Simulation summary

crystal & symmetry & method & volume [Å³ per atom] & expt. \\
\hline
In4P2NSb & Pmm2 & PBEsol & 24.3 & - \\
RuLiZn2 & Fm-3m & WC & 13.1 & - \\
CrO2 & Pa-3 & HISS & 8.9 & CrO2 (P42/mnm): volume 9.50 Å³/atom (diffraction) \\
TiW2C2 & Immm & PBEsol & 11.5 & - \\
Zr4B2SbS & P-6m2 & r2SCAN & 17.8 & - \\
HfTaW2C4 & Cmmm & PBEsol & 10.8 & - \\
Cd3Se2Te & P3m1 & HSE06 & 31.1 & - \\
CdScAsSe & R3m & mBEEF & 29.1 & - \\